At the r2SCAN level, a Cu substitutional on Rh in YRh₄Ge₂ (space group P4₂/mnm) (on 1 of 16 sublattice sites) shows a mean density of states in a window of roughly ±0.4 eV centred on EF of 0.603 states/eV per atom.
According to r2SCAN, the (10-10) surface of Sc4AgZn2Al (space group R-3m) (4.1 Å film) has a mean density of states in a window of roughly ±0.2 eV centred on EF of 1.126 states/eV per atom.
At the rVV10 level, Nb2Se3Te (space group P-6m2) shows a mean density of states in a window of roughly ±0.4 eV centred on EF of 0.824 states/eV per atom.
At the HISS level, the (110) surface of Rb₂PdF₃Cl (space group Amm2) (7.1 Å thick) shows a calculated band-gap energy of 5.12 eV.
At the PBEsol level, a neutral As vacancy defect (site 4 of 4) in Al₇P₃As₄ (space group R3m) (42-atom cell, μi = μi(pure element)) shows an energy of formation of 3.67 eV.
At the HSE06 level, La3Te4 (space group I-43d) shows a mean density of states in a window of roughly ±0.4 eV centred on EF of 0.628 states/eV per atom.
According to r2SCAN+D3(BJ), a Ca substitutional on Te in beta-tellurium(VI) oxide (on 1 of 8 sublattice sites) (remark: doubtful: it includes the strain energy of another functional's geometry) has an energy of substitution of 3.52 eV.
According to DD-PBE0, Au substituting for Si in Mg2SiO4 (space group Fd-3m) (1 in 8) (remark: doubtful) has a calculated widest band gap in the vicinity of the Fermi level of 4.039 eV. Measurements on undoped Mg2SiO4 (forsterite, Pnma) find a band gap of 8.7 eV (300 K, normal-incidence specular reflectance).
At the r2SCAN level, CdSn₃Te₄ (space group P4/mmm) shows a V/N of 31.2 Å3/atom.
At the PBEsol level, a neutral In interstitial in SrAg₄In₈ (space group C2/m) (26-atom cell, μi = μi(pure element)) shows an energy of formation of 2.01 eV.
At the PBEsol level, a Ge substitutional on Si (site 4 of 13) in Sn₃Si₁₃ (space group Pm) (on 1 of 26 sublattice sites) shows a calculated electronic gap between occupied and empty levels of 0.000 eV.
At the LDA level, the (010) surface of Ca₂AuGa (space group Amm2) (8.2 Å thick) shows a workfunction of 3.21 eV.
At the MACE-MPA-0 (machine-learned potential) level, Ta (elemental tantalum) (space group Fd3̄m) shows a V/N of 18.9 Å3/atom. Experimentally, Ta (P-421m) has a volume of 18.44 Å³/atom (295 K, diffraction).
At the PBEsol level, ScNiPt₃Au (space group R3m) shows a polycrystalline transverse sound velocity of 2.321 km s⁻¹ and a θD from the mean sound velocity of 309.2 K.
According to rVV10, an atomically thin sheet of GaBNP (space group C2/m) (5-layer) has an energy of cleavage of 0.52 J/m^2.
At the MS0 level, the (100) surface of TiVAs (space group P4/nmm) (10.6 Å thick) shows a mean density of states in a window of roughly ±0.2 eV centred on EF of 0.599 states/eV per atom.
According to MACE-MPA-0 (machine-learned potential), RuIr3S8 (space group R-3) has a V/N of 15.4 Å3/atom.
At the PBEsol level, La₄Se₃SO₄ (space group Cm) shows a D_calc of 6.177 g/cc, a mean NN distance of 2.361 Å, a lattice parameter a of 5.966 Å, a cell parameter along the b axis of 13.43 Å, a c lattice constant of 5.961 Å and a β (conventional cell) of 90.05 °.
At the r2SCAN+rVV10 level, neutral interstitial Li in ZrSnPt₂S₈ (space group P3m1) (36-atom supercell) (remark: doubtful) shows a total spin magnetic moment of the cell of 0.250 Bohr magnetons and a largest local spin magnetic moment μ_spin of 0.043 Bohr magnetons.
According to r2SCAN, a Co substitutional on Ir in LaIrO₄ (space group P2₁/c) (on 1 of 4 sublattice sites) has a lattice parameter a of 7.407 Å, a cell parameter along the b axis of 5.596 Å, a c lattice constant of 7.731 Å, a ⟨dNN⟩ (dopant site, 6-fold coordination) of 2.004 Å and a change in average atomic volume of -1.979 %.
At the HSEsol level, the (10-10) surface of SrMgAl4 (space group P6/mmm) (12.0 Å film) shows a calculated band-gap energy of 0.00 eV.
At the rev-vdW-DF2 level, TiSn₂S₆ (space group R3̄) shows a V/N of 22.0 Å3/atom.
At the BLYP level, a Sn substitutional on Fe in ε-iron monosilicide (on 1 of 16 sublattice sites) shows a total spin magnetic moment of the cell of 2.007 Bohr magnetons and a largest local spin magnetic moment μ_spin of 0.457 Bohr magnetons.
According to PBEsol, the (110) surface of CuAl₄ (space group I4/mmm) (6.0 Å thick) (remark: doubtful) has a mean density of states in a window of roughly ±0.2 eV centred on EF of 0.464 states/eV per atom.
According to HSE06, a P substitutional on S (site 3 of 3) in Cu₂ZnSnS₄ (copper zinc tin sulphide) (space group Pmn2₁) (on 1 of 16 sublattice sites) has a calculated widest band gap in the vicinity of the Fermi level of 1.153 eV and a calculated electronic gap between occupied and empty levels of 0.000 eV.
According to r2SCAN, the (112̄0) surface of TaNb₂C₂ (space group R3̄m) (7.8 Å thick) has a mean NN distance of 2.101 Å, a height difference between the highest and lowest nuclei in the film of 6.208 Å and a shortest interatomic contact of 2.031 Å.
At the r2SCAN+SOC level, a Ga substitutional on Sn (site 2 of 4) in La₃Ru₂Sn₇ (space group P2/m) (on 1 of 14 sublattice sites) shows a mean density of states in a window of roughly ±0.4 eV centred on EF of 0.597 states/eV per atom.
According to PBEsol, CmPt₂ (space group Fd3̄m) (remark: doubtful) has a mean density of states in a window of roughly ±0.4 eV centred on EF of 0.607 states/eV per atom.
At the r2SCAN+rVV10 level, an In substitutional on Hg in MgHgTe₂ (space group Pmn2₁) (on 1 of 8 sublattice sites) shows an energy of substitution of 0.24 eV.
At the r2SCAN-L level, a neutral Ta interstitial in HfTa2SnSe8 (space group P2/m) (36-atom cell, from the pure elements) (remark: doubtful: it includes the strain energy of another functional's geometry) shows an energy of formation of 0.25 eV.
According to r2SCAN, MnCo₅Al₄ (space group P4/mmm) has a mean density of states in a window of roughly ±0.4 eV centred on EF of 0.406 states/eV per atom, a spin polarization near EF of 26.51 % and a largest local spin magnetic moment μ_spin of 3.219 Bohr magnetons.
At the rVV10 level, an atomically thin sheet of Mg₂MnCl₆ (space group C2/m) (layer count 1) shows an electron affinity (EA) of 4.65 eV.